Calculated properties

## Al4PAs3 in R3m
DFT-PBE results
remark: without LO-TO splitting
highest zone-center phonon: 424 cm⁻¹

## KLaZr2O6 in Pmm2, No. 25
DFT-PBEsol results
density: 5.397 g/cm³
mean distance to the nearest neighbour: 2.177 Å
lattice constant a: 4.093 Å
lattice constant b: 8.299 Å
lattice constant c: 4.135 Å
mean distance from the Zr site to its 6 nearest neighbours: 2.080 Å

## tetragonal CsPb2Cl5, pressure: 3 GPa
SevenNet-0+D3(BJ) (machine-learned potential) results
volume: 26.6 Å³ per atom
lab value: CsPb2Cl5 (I4/mcm) at ambient pressure: volume = 30.19 Å³/atom (223 K, diffraction)

## hcp Ru in P63/mmc
PET-OMat-S (machine-learned potential) results
volume: 13.8 Å³ per atom
lab value: volume = 13.55 Å³/atom (diffraction)